SevenNet-0 (machine-learned potential) gives a neutral P-on-Al antisite in InAlAsP in P3m1 (36-atom cell, from the pure elements) a formation energy of 1.67 eV.
WC gives Sn substituting for Sb in rock-salt YSb in Fm-3m (25% Sn) a density of states within about 0.4 eV of the Fermi energy of 0.347 states/eV per atom.
r2SCAN+D3(BJ) gives an ultrathin sheet of ordered MoS₁.₅Se₀.₅ in P2₁/m, monoclinic (1 layer thick) (remark: doubtful) a VBM depth below vacuum of 6.17 eV.
PW91 predicts that the (111) face of face-centered cubic gold (thickness t = 9.4 Å) has a WF of 5.20 eV. Experimentally, it has a work function of 5.31 eV ((111) face).
PET-MAD-S 1.6 (machine-learned potential) gives Si_As (site 3 of 4) in Al₆PAs₄Sb in P3m1, trigonal (1 out of 16) a substitution energy of 2.06 eV.
GGA-PBEsol gives the (001) face of PtCu₂ in I4/mmm, tetragonal (thickness t = 14.7 Å) a WF of 4.51 eV.
GGA-PBE gives the (112̄0) face of PtCuAl₃ in P3m1, trigonal (thickness t = 4.2 Å) a WF of 4.64 eV.
LDA predicts that ordered HfNCl₀.₅Br₀.₅ in R3m, rhombohedral has an orientationally averaged effective hole mass (harmonic average) of 0.963 m0, an arithmetic mean of the Voigt and Reuss shear moduli of 27.86 GPa, an E_Hill of 72.79 GPa, a c11 of 198.1 GPa and a c12 of 95.39 GPa.
HSE06@PBE predicts that the (0001) face of β-silicon nitride (thickness t = 5.8 Å) has an electron affinity (EA) of 3.27 eV. In the lab, Si3N4 (amorphous) shows an electron affinity of 2.1 eV.
SevenNet-l3i5 (machine-learned potential) predicts that InGaNAs in Pm has an arithmetic mean of the Voigt and Reuss shear moduli of 22.67 GPa, an E_Hill of 61.20 GPa, a maximum phonon frequency at Γ (simulation cell) of 408.0 cm-1, an excess enthalpy over a mechanical mixture of Pmn21 In₂NAs and Pmn21 Ga₂NAs of -1.096 meV atom⁻¹, a Poisson's ratio (Voigt–Reuss–Hill average) of 0.350 and a Vickers hardness H_V from an empirical formula of 3.423 GPa.
AM05 gives an ultrathin sheet of Mo₃Se₂S₄ a VBM depth below vacuum of 5.65 eV.
GGA-PBEsol gives CsTlSnCl₆ in F4̄3m, cubic an atomic volume of 28.7 A^3/atom.